First-principles data

HSE06 gives Pb2OFI in Cmme a volume of 24 Å^3/atom. PET-OMAD-S (machine-learned potential) predicts that Rh2CuAl3 in P4/mmm has a volume of 13 Å^3/atom. PBEsol gives Zr2FeHg in P4/mmm a volume of 18 Å^3/atom. PBEsol predicts that TiNbSi4C6 in Pmm2 has a volume of 11 Å^3/atom. LDA predicts that Ag2CdGeTe2Se2 in C2 ((100) plane strained biaxially by +0.75%) has a volume of 28 Å^3/atom. SevenNet-l3i5 (machine-learned potential) gives HgRhF6 in R-3 a volume of 15 Å^3/atom. r²SCAN predicts that KNaTeBrCl5 in P1 has a volume of 32 Å^3/atom. PBEsol gives KTiF2Br2 in P4/mmm a volume of 22 Å^3/atom. In the lab, BaCO3 (Pnma) shows a volume of 15.19 Å³/atom (diffraction). SevenNet-l3i5 (machine-learned potential) gives BaCO3 in Ama2 a volume of 18 Å^3/atom. Experiment gives unstrained MnNi3 (Pm-3m) a volume of 11.60 Å³/atom (diffraction). PET-OMat-S (machine-learned potential) gives L12 MnNi3 (-2% axial strain in the [110] direction) a volume of 11 Å^3/atom. PET-MAD-S 1.6 (machine-learned potential) predicts that AgCu2I4 in P-42m ((001) plane strained biaxially by -2.4%) has a volume of 32 Å^3/atom. r²SCAN gives MgCdAs4 in F222 (1/1 superlattice) a volume of 25 Å^3/atom.